First-principles data

[PBEsol] GeHf2SiTe2 (P-4m2, #115), +3% biaxial strain in the (001) plane: DOS within ~0.2 eV of E_F = 0.219 states/eV per atom, average in-plane stress (tensile positive) = 1.009 GPa
[PBE] CGeSn2 (P-4m2, #115): DOS within ~0.2 eV of E_F = 0.195 states/eV per atom, average Fermi velocity = 3.637 10⁵ m/s
[PBE+D3] AsHg3P (P-6m2, #187): DOS within ~0.2 eV of E_F = 0.303 states/eV per atom
[LDA] D03 triiron aluminide, on the lattice of Fe3Ga: DOS within ~0.2 eV of E_F = 0.906 states/eV per atom, average Fermi velocity = 2.491 10⁵ m/s, spin polarization near the Fermi level = -49.78 %, maximum local spin moment = 2.397 Bohr magnetons [lab value: unstrained Fe3Al (Fm-3m): ordered moment = 2.18 μB (for Fe, the larger of two Fe sites' moments)]
[PBEsol] fluorite-type cobalt disilicide: DOS within ~0.2 eV of E_F = 0.350 states/eV per atom, average Fermi velocity = 7.383 10⁵ m/s
[LDA] B2In2N3P (P3m1, #156): DOS within ~0.2 eV of E_F = 0.274 states/eV per atom
[PBE] AlGa3N2Sb2 (Cm, #8): DOS within ~0.2 eV of E_F = 0.211 states/eV per atom
[r2SCAN+rVV10] C3NZr4 (R-3m, #166): DOS within ~0.2 eV of E_F = 0.154 states/eV per atom
[AM05] Co2IrPd2Si5 (P4mm, #99), at 6 GPa: DOS within ~0.2 eV of E_F = 0.564 states/eV per atom
[PBE] ordered Ga0.5Al0.5Sb (C2/m, #12), +2% biaxial strain in the (001) plane (remark: doubtful: the k-mesh, or the interpolation on it, may be too coarse): DOS within ~0.2 eV of E_F = 0.388 states/eV per atom, average Fermi velocity = 8.788 10⁵ m/s
[WC] gold: DOS within ~0.2 eV of E_F = 0.275 states/eV per atom, average Fermi velocity = 13.83 10⁵ m/s, C12 = 158.8 GPa, C44 = 40.80 GPa [lab value: C12 = 163.1 GPa (fcc, 298 K), C44 = 41.95 GPa (single crystal, 293 K, adiabatic)]
[r2SCAN] C2GeSi2Sn (Imm2, #44), +1.5% biaxial strain in the (010) plane: DOS within ~0.2 eV of E_F = 0.237 states/eV per atom, average in-plane stress (tensile positive) = 3.943 GPa
[PBE] FeI2O2Sr2, freestanding sheet: DOS within ~0.2 eV of E_F = 0.252 states/eV per atom, spin polarization near the Fermi level = -73.61 %, maximum local spin moment = 3.378 Bohr magnetons
[BLYP] hcp Rh (P63/mmc): DOS within ~0.2 eV of E_F = 1.941 states/eV per atom, average Fermi velocity = 3.566 10⁵ m/s
[WC] N5Ta4V (P-6m2, #187), +0.8% biaxial strain in the (0001) plane: DOS within ~0.2 eV of E_F = 0.076 states/eV per atom
[r2SCAN] Hg2Pb3Te5 (C2/m, #12), -2.4% biaxial strain in the (100) plane: DOS within ~0.2 eV of E_F = 0.242 states/eV per atom
[PBEsol] ordered Si1.5Ge0.5C (I-4m2, #119), -4.5% biaxial strain in the (001) plane: DOS within ~0.2 eV of E_F = 0.285 states/eV per atom, average in-plane stress (tensile positive) = -9.375 GPa
[PBEsol] TaS2, sheet: DOS within ~0.2 eV of E_F = 0.735 states/eV per atom, in-plane ⟨Y_2D⟩ = 107.1 N/m
[PBEsol] titanium monosilicide (Cmmm, #65), +0.8% uniaxial strain along [001]: DOS within ~0.2 eV of E_F = 0.563 states/eV per atom, strain energy = 0.436 meV atom⁻¹, axial stress under uniaxial loading (tensile positive) = 1.346 GPa
[PBE] NiAs-type PtSb (P63/mmc), +2% biaxial strain in the (11-20) plane, other dimensions held: DOS within ~0.2 eV of E_F = 0.512 states/eV per atom, average in-plane stress (tensile positive) = 4.964 GPa
[r2SCAN] GeNiPt3Si3 (Pm, #6), -1.6% biaxial strain in the (001) plane: DOS within ~0.2 eV of E_F = 0.294 states/eV per atom
[MS2] gallium(II) sulfide (P6_3/mmc, #194), started as NiAs type: DOS within ~0.2 eV of E_F = 0.289 states/eV per atom, average Fermi velocity = 7.770 10⁵ m/s
[PBEsol] ReS3SeTa (P3m1, #156): DOS within ~0.2 eV of E_F = 0.720 states/eV per atom, spin polarization near the Fermi level = 6.23 %, maximum local spin moment = 0.111 Bohr magnetons
[optB88-vdW] rutile-type tungsten dioxide, -2% biaxial strain in the (110) plane: DOS within ~0.2 eV of E_F = 0.223 states/eV per atom
[PBE] TaMoN (P4/nmm), -0.8% uniaxial strain along [100]: DOS within ~0.2 eV of E_F = 0.258 states/eV per atom, strain energy = 1.118 meV atom⁻¹, axial stress under uniaxial loading (tensile positive) = -3.624 GPa
[PW91] HfTa2C3 (Immm), -1.5% biaxial strain in the (001) plane: DOS within ~0.2 eV of E_F = 0.282 states/eV per atom, strain energy = 11.04 meV atom⁻¹, average in-plane stress (tensile positive) = -10.24 GPa
[PBE] CuNi2O3 (I4/mmm, #139): DOS within ~0.2 eV of E_F = 0.548 states/eV per atom, spin polarization near the Fermi level = 33.50 %, maximum local spin moment = 1.363 Bohr magnetons
[LAK] Co2OTe (P21/m): DOS within ~0.2 eV of E_F = 0.473 states/eV per atom, maximum local spin moment = 2.198 Bohr magnetons
[TPSS] aluminum antimonide (P6_3/mmc, #194): DOS within ~0.2 eV of E_F = 0.392 states/eV per atom, average Fermi velocity = 7.301 10⁵ m/s, energy difference ΔE with respect to the zincblende phase = 167.8 meV atom⁻¹
[PBE] Cr6GaBi (P-6m2): DOS within ~0.2 eV of E_F = 1.109 states/eV per atom, spin polarization near the Fermi level = 34.79 %, maximum local spin moment = 0.307 Bohr magnetons
[PW91] WVC2 (Pmm2): DOS within ~0.2 eV of E_F = 0.727 states/eV per atom, average Fermi velocity = 2.991 10⁵ m/s
[LDA] Cd2SSe (Amm2) (remark: doubtful): DOS within ~0.2 eV of E_F = 0.071 states/eV per atom